compound, symmetry, system, theory, remark, result
PbRh4O8, R-3m, (0001) surface, r2SCAN, -, workfunction 4.48 eV
Cs2NaGdH6, Fm-3m, -, "an estimate of Ce³⁺'s light (PBEsol ΔSCF and a learned potential's force constants, scaled to measurement)", -, estimated photon energy of 5d → 4f emission from trivalent cerium 2.16 eV
Al8Mo11ReN24, C2, -, r2SCAN, -, magnetic moment per atom 0.00 μ_B/atom
Ba2Pd3PtTl2In2, P-4m2, (112) slab, RPBE, -, non-dissociative CO2 adsorption energy with the RPBE functional -0.56 eV
Cd3ZnTe4, Pmn2_1, (230) slab, r2SCAN+rVV10, -, surface energy 0.35 J/m^2
LaYGe2O7, Imma, -, r2SCAN, -, calculated smallest valence-to-conduction band separation at the same k-point 3.75 eV
W8ReAl2Si6, I4mm, -, r2SCAN, -, atomic volume 14.3 Å³/atom
Ra5Ag10HfGe4S20, I222, -, r2SCAN, -, enthalpy of formation -0.99 eV atom⁻¹
Mg3In4, R-3, (14-50) surface, r2SCAN+rVV10, -, workfunction 3.88 eV
GeSi38BC39As, P1, -, r2SCAN, -, bulk elastic modulus 223 GPa
MgAuCd, F-43m, (110) slab, PBEsol, -, workfunction 3.95 eV
BaCa4Te5, C2/m, (201) surface, r2SCAN+rVV10, -, surface energy 0.55 J/m^2
Cd3(CO3)2, R-3c, (0001) surface, r2SCAN, perhaps lowered by a distortion, surface energy 0.19 J/m^2
K2Mo2O7, C2/m, -, r2SCAN, -, mass per unit volume 2.86 g/cm^3; energy relative to competing phases 32 meV per atom; atomization energy per atom 5.20 eV atom⁻¹
UTi7N8, Fm-3m, -, r2SCAN, -, enthalpy of formation -1.82 eV atom⁻¹
LiCaMgSiN3, C2/m, -, HSEsol, -, magnetic moment per atom 0.00 μ_B/atom